crystal	symmetry	system	method	remark	result	experimental value
SrIn2	Imma, orthorhombic	-	r²SCAN	-	EPC constant λ 0.328; electron MFP at 300 K 9.417 nm	-
Ni3WB4	Cm, monoclinic	-	PET-OMat-S (machine-learned potential)	-	bulk modulus K 262 GPa	-
Cs2Ag2TiS4	C222, orthorhombic	-	HSE06	-	bulk modulus K 22 GPa	-
AgLa2Y	P4mm, tetragonal	-	r²SCAN	-	density 6.359 g/cm^3; average nearest-neighbour interatomic distance 3.304 Å; a 3.711 Å; ⟨d⟩ from the Ag site to its 12 NNs 3.378 Å	-
ordered SrAuP0.5As0.5	P-6m2, hexagonal	-	vdW-DF-C09	-	lowest optical phonon frequency at Γ (imaginary shown as negative) 48.47 cm^-1	-
Na2YSbSe4	P2/m, monoclinic	-	PBEsol	-	bulk modulus K 40 GPa	-
Cu2ZnSnSe3Te	Cm, monoclinic	under biaxial strain of +2.4% in the (001) plane, other dimensions fixed	TM	-	density of states N(E) averaged over approximately EF ± 0.2 eV 0.078 states/eV per atom	-
ordered InAs0.75Sb0.25	R3m, rhombohedral	-	PBEsol	-	average volume per atom 29.8 Å³/atom	-
Fe3N2	I4/mmm	+1.5% uniaxial strain along [100], other dimensions held	HSE06	not the ground state	magnetization M 0.00 μB/atom	-
CaRu2P2	Fmmm, orthorhombic	-	r²SCAN	-	density of states N(E) averaged over approximately EF ± 0.4 eV 0.289 states/eV per atom	-
Ca3MgF8	Immm, orthorhombic	-	DD-RSH-CAM	-	calculated E_gap 13.49 eV	-
HfZrMoRh	P4mm, tetragonal	at a pressure of 6 GPa	mBEEF	-	average volume per atom 16.9 Å³/atom	-
CuAl4InO8	R3m, rhombohedral	-	HSE06	-	formation enthalpy -2.43 eV atom⁻¹	-
monoclinic BaBiO3	C2/m, monoclinic	(001) in-plane biaxial strain of -1%	HSE12s	-	calculated E_gap 1.09 eV	-
ZrMo2O8	C2/c	-	PET-OMat-S (machine-learned potential)	-	average volume per atom 13.5 Å³/atom	volume 13.00 Å³/atom (diffraction)
Ra3Sr2CaSe3Te3	Cm	-	AM05	-	direction-averaged hole mass mh (harmonic mean) 0.426 m_0; enthalpy of mixing ΔH_mix from the R3m end members RaSrSeTe and RaCaSeTe 3.589 meV/atom	-